DFT results

formula, space group, case, theory, remark, result, lab value
wurtzite aluminium arsenide, -, -3% biaxial strain in the (10-10) plane, WC, -, calculated smallest direct gap 1.377 eV, "unstrained AlAs (zincblende, F-43m): smallest direct gap 2.95 eV (300 K)"
CsCl-type rhodium aluminide, -, at 12 GPa, DFT (PBEsol), -, volume 12.6 Å³ per atom, -
MgZn5O6 (magnesium zinc oxide), Cm, -1.2% biaxial strain in the (001) plane, rigid-ion Morse (force field), -, "energy relative to the unstrained cell 1.961 meV/atom; mean in-plane stress, positive in tension -2.294 GPa", -
CdZn3S4, Pm, "-2.4% biaxial strain in the (100) plane, other dimensions held", DFT (PBEsol), -, calculated band gap 1.77 eV, "Cd0.25Zn0.75S (alloy, P63mc): band gap 3.2 eV (film, optical absorption)"
α-tin(II) oxide, -, "+1.6% biaxial strain in the (001) plane, other dimensions held", PBE+D3(BJ), -, mean distance to the nearest neighbour 2.260 Å; shortest distance from Sn to its first shell of neighbours 2.260 Å; longest distance from Sn to its first shell of neighbours 2.260 Å, -
antiperovskite Ca3PbO, Pm-3m, -, DFT-LDA, -, formation energy -1.78 eV per atom, -
LiAgAu2Br8 (lithium silver gold bromide), P-1, -, PBE+D3(BJ), -, calculated band gap 0.32 eV, -
Y2InN3 (yttrium indium nitride), P-3m1, +1% uniaxial strain along [0001], DFT-LDA, -, volume 13.5 Å³ per atom, -
LiNbCl6 (lithium hexachloroniobate), -, ultrathin sheet, r2SCAN meta-GGA, -, hole mass (harmonic mean over directions) 2.235 m_e, -
LaScB2Te6, R-3, -, MACE-MPA-0 (machine-learned potential), doubtful: it relaxed to a cell whose proportions differ from the given one's by over 8%, volume 32.8 Å³ per atom, -
LiNbO3, C2/m, +0.5% uniaxial strain along [010], PBE0@PBE, -, calculated band gap 6.36 eV, "unstrained LiNbO3 (trigonal, R3c): band gap 4.0 eV"
TiIr3O8 (titanium iridium oxide), C2/m, -, PET-OMAD-S (machine-learned potential), -, volume 10.5 Å³ per atom, -
Eu2SeTe, R-3m, -0.8% biaxial strain in the (0001) plane, DFT (PBE), -, lattice constant a 4.415 Å; lattice constant c 22.06 Å; density 6.830 g/cm³; mean distance to the nearest neighbour 3.108 Å; shortest distance from Te to its first shell of neighbours 3.218 Å; longest distance from Te to its first shell of neighbours 3.218 Å, -
CePrH4 (cerium praseodymium hydride), R-3m, -, DFT (PBEsol), -, formation energy -0.56 eV per atom, -
hexagonal close-packed platinum, -, -, DFT (PBEsol), -, density of states within about 0.2 eV of the Fermi level 1.952 states/eV per atom; mean Fermi velocity 3.655 10⁵ m/s, -
GaAs (gallium monoarsenide), -, +1% uniaxial strain along [110], SevenNet-0 (machine-learned potential), -, "energy relative to the unstrained cell 0.527 meV/atom; uniaxial stress, positive in tension 0.710 GPa", -
Sn2Si4C3Ge3, P3m1, -, rev-vdW-DF2, -, density of states within about 0.4 eV of the Fermi level 0.216 states/eV per atom, -
Ge2As2Te5, P-3m1, P-3m1 order with 0% unlike pairs, DFT (PBEsol), doubtful: it includes the strain energy of another functional's geometry, energy relative to the P-3m1 order with 29% unlike pairs 25.16 meV/atom, -
ZrSn3C4 (zirconium tin carbide), Pm, at 3 GPa, r2SCAN+rVV10, -, density of states within about 0.2 eV of the Fermi level 0.274 states/eV per atom, -
ordered PbS0.6Te0.4, R-3m, +0.8% biaxial strain in the (0001) plane, DFT (PBEsol), -, volume 28.8 Å³ per atom, -
cubic germanium(II) telluride, -, -, HSE06 hybrid DFT, -, calculated smallest direct gap 0.581 eV, -
ordered Hg0.5Zn0.5S0.5Te0.5, R3m, +0.5% uniaxial strain along [11-20], Stillinger-Weber (force field), -, volume 25.9 Å³ per atom, -
LiPdGaH6, P-31c, -, PET-MAD-S 1.6 (machine-learned potential), -, lowest optical phonon at the zone centre (negative if imaginary) -82.73 cm⁻¹, -
HgCuC2O6, R-3, -, DFT (PBE), -, density 5.685 g/cm³; mean distance to the nearest neighbour 1.493 Å; lattice constant a 4.890 Å; lattice constant c 16.25 Å; mean distance from the Cu site to its 6 nearest neighbours 2.129 Å, -
MgFeO2 (magnesium iron oxide), Pmmm, -, DFT-LDA, -, largest spin moment on one atom 3.258 μB, -
NiSi, Pmmn, -0.75% biaxial strain in the (001) plane, DFT (PBE), -, "density of states within about 0.2 eV of the Fermi level 0.289 states/eV per atom; mean Fermi velocity 5.822 10⁵ m/s; energy relative to the unstrained cell 1.334 meV/atom; mean in-plane stress, positive in tension -2.397 GPa", -
ordered PbS0.2Se0.8, Immm, -, r2SCAN meta-GGA, -, formation energy -0.68 eV per atom, -
HfVO4, P21, -, DFT-LDA, doubtful, formation energy -3.34 eV per atom, -
ordered PdNiGe0.5Si1.5, Pm, -1% biaxial strain in the (001) plane, DFT (PBE), -, volume 14.0 Å³ per atom, -
InSbSeTe2, Cm, -, PET-MAD-S 1.6+D3(BJ) (machine-learned potential), without LO-TO splitting, highest zone-center phonon 188 cm⁻¹, -
In4TeSe2S, P3m1, -, HSE06 hybrid DFT, -, calculated band gap 1.04 eV, -
ordered Ta2In0.5Al0.5C, P-6m2, -, DFT (PBEsol), -, density of states within about 0.2 eV of the Fermi level 0.385 states/eV per atom, -